Computed values

formula, symmetry, method, volume [Å³/atom], measured
SrTa2O6, P-31m, HSE06, 14, SrTa2O6 (Pnma): volume = 13.12 Å³/atom (diffraction)
MnCo2Ru3 intermetallic, "Amm2, #38", PBEsol, 12, -
SnP2, Pa-3, r2SCAN, 21, -
Zr4Fe2Pt2SbAs3, C2, MACE-MPA-0 (machine-learned potential), 19, -
yttrium silver silicide Y3Ag2Si4, "C2/m, #12", r2SCAN, 20, -
MgCN2, I-42d, PBEsol, 14, -
L12 Pd3Ag, -, r2SCAN, 15, -
Hf2RePt intermetallic, "Cmmm, #65", HSE06, 18, -
NbV5CoRh intermetallic, "Pmm2, #25", PBEsol, 13, -
BaIrO2, Cmcm, PBEsol, 17, -
NaH2I, "P2_1/m, #11", rev-vdW-DF2, 24, -
beta-TeO3, -, HSE06, 12, volume = 11.27 Å³/atom (diffraction)
lanthanum bismuth indium oxide LaBi3In4O12, "Pm, #6", r2SCAN, 14, -
hafnium copper silicide HfCuSi2, "P4/nmm, #129", PBEsol, 15, -
ordered InP0.4As0.6, "I-4m2, #119", HSE06, 27, -
InGa3AlP3As2, "C222, #21", SG4, 22, -